{"compound": "H2O", "space_group": "P42nm", "method": "rev-vdW-DF2", "conduction-band effective mass [m_e]": 0.45}
{"compound": "ZnO", "space_group": "F-43m", "method": "LDA", "compression modulus [GPa]": 163, "observed": "ZnO (zincite, P63mc): bulk modulus 142.6 GPa (single crystal, 298 K, adiabatic, constant electric field)"}
{"compound": "wurtzite beryllium telluride", "system": "-0.75% uniaxial strain parallel to [11-20]", "method": "PET-OMat-S (machine-learned potential)", "strain energy E_s [meV/atom]": 0.411, "uniaxial stress (tension positive) [GPa]": -0.781}
{"compound": "CdNi3O4", "space_group": "C2/m", "system": "+1.5% shear strain between [100] and [001]", "method": "GGA-PBEsol", "mean NN distance [angstrom]": 2.083, "shortest Ni–neighbor distance in the first coordination shell [angstrom]": 2.017, "maximum distance from Ni to its first-shell neighbors [angstrom]": 2.149}
{"compound": "AlB2N3", "space_group": "#38", "method": "rVV10", "volume [Å³ per atom]": 10.6}
{"compound": "HfN (hafnium nitride)", "space_group": "#194", "method": "SCAN", "DOS within ~0.2 eV of E_F [states/eV per atom]": 0.245}
{"compound": "LaCu2", "space_group": "#191", "system": "P = 4.5 GPa", "method": "GGA-PBEsol", "volume [Å³ per atom]": 18.6, "observed": "LaCu2 (P6/mmm) at ambient pressure: volume 20.76 Å³/atom (diffraction)"}
{"compound": "PbWSe4", "space_group": "#10", "method": "vdW-DF-cx", "DOS within ~0.2 eV of E_F [states/eV per atom]": 0.359}
{"compound": "cubic barium metaplumbate", "space_group": "#221", "method": "MACE-MPA-0 (machine-learned potential)", "volume [Å³ per atom]": 16.5, "observed": "BaPbO3 (C2/m): volume 15.47 Å³/atom (diffraction)"}
{"compound": "Ba2La2CuO6", "space_group": "#139", "method": "GGA-PBEsol", "volume [Å³ per atom]": 16.7}
{"compound": "NbP", "space_group": "I41md", "system": "-0.8% biaxial strain in the (100) plane", "method": "GGA-PBEsol", "calculated band gap [eV]": 0.00, "observed": "unstrained NbP (I41md): band gap 0 eV (a metal, no gap)"}
{"compound": "ordered MgS0.5Se0.5", "space_group": "#115", "system": "-0.8% uniaxial strain parallel to [001]", "method": "r²SCAN+D3(BJ)", "strain energy E_s [meV/atom]": 0.135, "uniaxial stress (tension positive) [GPa]": -0.219}
{"compound": "Zn2As2O7", "space_group": "C2/m", "method": "GGA-PBE", "volume [Å³ per atom]": 12.5, "observed": "Zn2As2O7 (C2/c): volume 12.13 Å³/atom (240 K, diffraction)"}
{"compound": "cubic strontium titanate", "space_group": "#221", "system": "+1% (111) biaxial strain", "method": "GLLB-SC", "calculated direct band gap [eV]": 4.009, "observed": "unstrained SrTiO3 (cubic perovskite, Pm-3m): smallest direct gap 3.75 eV (Γ-Γ)"}
{"compound": "RbMgInP2", "space_group": "P-4m2", "method": "GGA-PBE", "conduction-band effective mass [m_e]": 0.19}
{"compound": "ScYN2", "space_group": "#156", "method": "HSEsol", "calculated band gap [eV]": 2.16}